Calculated properties

Crystal & Space group & System & Functional & Volume [Å³ per atom] & measured \\
\hline
ordered In0.5Al0.5N & P3m1 & - & PET-OMat-S (machine-learned potential) & 13 & - \\
ordered Ga0.5Al0.5P & R3m & - & LDA & 20 & - \\
NbVO4 & Cmmm & +2.25% strain applied along the [001] axis & r²SCAN & 11 & - \\
CoCu2Pd3In6 & P2/m & - & PET-OMat-S (machine-learned potential) & 20 & - \\
Pb3Si5 & Amm2 & - & LDA & 25 & - \\
ZrS2 & P-3m1 & - & LDA & 21 & - \\
InBP2 & R3m & biaxially strained by -1.2% in the (0001) plane & GGA-PBEsol & 18 & - \\
L10 FePt & P4/mmm & - & MACE-MPA-0 (machine-learned potential) & 14 & volume = 13.80 Å³/atom (diffraction) \\
HfIr2NiSi4 & Pm & biaxially strained by -0.8% in the (010) plane & GGA-PBE & 15 & - \\
ordered Ge1.5Si1.5N4 & Imm2 & biaxially strained by +1% in the (001) plane & PET-OMat-S+D3(BJ) (machine-learned potential) & 9 & - \\
GaB3N3P & Pmm2 & - & PBE+D3(BJ) & 12 & - \\
NbW2Ge3Si3 & I4mm & biaxially strained by -1% in the (100) plane & GGA-PBEsol & 14 & - \\